PBEsol predicts that Fe3Au3O8 (R32, #155) ((0001) plane strained biaxially by -1%) has an electronic DOS in a window of about ±0.4 eV centered on the Fermi energy of 0.591 states/eV per atom, a spin polarisation in the vicinity of the Fermi level of -56.40 % and a largest local magnetic moment (spin contribution) of 2.418 μB.

PET-MAD-S 1.6 (machine-learned potential) predicts that CoNi3Ge2Si2 (Pm, #6) has a cell volume per atom of 12.5 Å³/atom.

PBE+U gives K4NaCrO4 (Pmmn, #59) a largest local magnetic moment (spin contribution) of 2.850 μB.

r2SCAN+rVV10 predicts that ZrCo6Ge6 (P6/mmm, #191) (ε_biax = +3% in the (0001) plane, all other strains zero) has an electronic DOS in a window of about ±0.4 eV centered on the Fermi energy of 0.619 states/eV per atom, a strain energy per atom of 27.23 meV/atom and an avg. in-plane stress (+ = tension) of 10.55 GPa.

LDA gives Co2MoVAs4 (P-6m2) an E_form of -0.41 eV/atom.

rVV10 predicts that CuH4CoO4 (P-1) has a D_calc of 3.817 g/cm^3, an average nearest-neighbor distance ⟨dNN⟩ of 1.188 angstrom, an a-axis lattice constant of 3.302 angstrom, a b lattice parameter of 4.613 angstrom, a c-axis lattice parameter of 5.499 angstrom and an average Co-site bond length (6 nearest neighbors) of 2.120 angstrom.

Experiment gives unstrained In0.5Ga0.5P (alloy, F-43m) a band gap of 1.9 eV (295 K). HSE06@PBE predicts that ordered In0.5Ga0.5P (Pmn2_1, #31) ((001) plane strained biaxially by -2.25%) has a theoretical lowest direct band-gap energy E_dir of 1.626 eV.

r2SCAN predicts that Ta2MoSi6 (C222, #21) has an a-axis lattice constant of 4.706 angstrom, a b lattice parameter of 8.250 angstrom, a c-axis lattice parameter of 6.525 angstrom, a D_calc of 8.211 g/cm^3 and an average nearest-neighbor distance ⟨dNN⟩ of 2.550 angstrom.

PET-OMat-S (machine-learned potential) gives Ba2CuMoSe6 (I4/m, #87) an E_form of -0.87 eV/atom.

PET-OMAD-S (machine-learned potential) predicts that ordered Si1.5Ge0.5C (P3m1, #156) (remark: without LO-TO splitting) has a highest-frequency Γ mode without LO–TO splitting of 858 cm⁻¹.

PBEsol gives SnSiTe (P4/nmm) (+1.6% biaxial strain in the (001) plane) an electronic DOS in a window of about ±0.2 eV centered on the Fermi energy of 0.423 states/eV per atom.

As measured, HfO2 (P21/c) has a volume of 11.53 Å³/atom (diffraction). PBE gives tetragonal HfO2 a cell volume per atom of 11.1 Å³/atom.

PBEsol predicts that NbTi (Pm-3m, #221) has a D_calc of 6.981 g/cm^3, an average nearest-neighbor distance ⟨dNN⟩ of 2.791 angstrom, an a-axis lattice constant of 3.223 angstrom and an average Ti-site bond length (8 nearest neighbors) of 2.791 angstrom.

revPBE gives Ag3Cl2Br (Immm, #71) a theoretical lowest direct band-gap energy E_dir of 1.595 eV.

r2SCAN gives YScN2 (P4/mmm, #123) a lowest optical-branch frequency at the BZ center (negative for an imaginary mode) of -119.5 cm⁻¹.

PBE predicts that GeSi2N4 (Cc) (-2.4% uniaxial strain along [010], other dimensions held) has a theoretical band-gap energy of 3.44 eV.

PET-OMAD-S (machine-learned potential) predicts that RuSi (P2_13, #198) (at the lattice parameters of CoSi) has a lowest optical-branch frequency at the BZ center (negative for an imaginary mode) of 204.2 cm⁻¹.

PBEsol predicts that CsRbSbTlCl6 (F-43m) has a direction-averaged hole mass mh (harmonic mean) of 0.120 m0.

In experiments on PdSe2 (distorted pyrite-type orthorhombic, Pbca), the density is 6.77 g/cm³. rev-vdW-DF2 predicts that PdSe2 (P6_3/mmc, #194) has a D_calc of 7.103 g/cm^3, an average nearest-neighbor distance ⟨dNN⟩ of 2.566 angstrom, an a-axis lattice constant of 3.599 angstrom, a c-axis lattice parameter of 11.02 angstrom and a d_min(Pd–any atom) of 2.566 angstrom.

revPBE predicts that Cu2TlSe2 (I4/mmm) has a cell volume per atom of 23.3 Å³/atom.

r2SCAN gives ordered Sn0.25Si0.25Ge0.5 (P3m1, #156) (+2.4% uniaxial deformation along [11-20]) (remark: without LO-TO splitting) a highest-frequency Γ mode without LO–TO splitting of 381 cm⁻¹.

rev-vdW-DF2 gives Mo4STe7 (Cm) (+2% biaxial strain in the (001) plane, other dimensions held) an average nearest-neighbor distance ⟨dNN⟩ of 2.655 angstrom, a minimum first-shell distance around Te of 2.719 angstrom and a longest Te bond length in the first coordination shell of 2.761 angstrom.

LDA predicts that ordered Hf0.75Zr0.25O2 (C2/m, #12) ((001) plane strained biaxially by -2%) has a longest O bond length in the first coordination shell of 2.070 angstrom and an out-of-plane strain normal to (001) of 2.584 %.

PBE predicts that FeAs (P63/mmc) (started as P63/mmc) has a net magnetic moment μ of 0.44 μ_B/atom.